{"formula": "B1 InN", "xc": "PET-OMat-S (machine-learned potential)", "average volume per atom [Å^3/atom]": 13.1, "measured": "InN (P63mc): volume 15.39 Å³/atom (diffraction)"}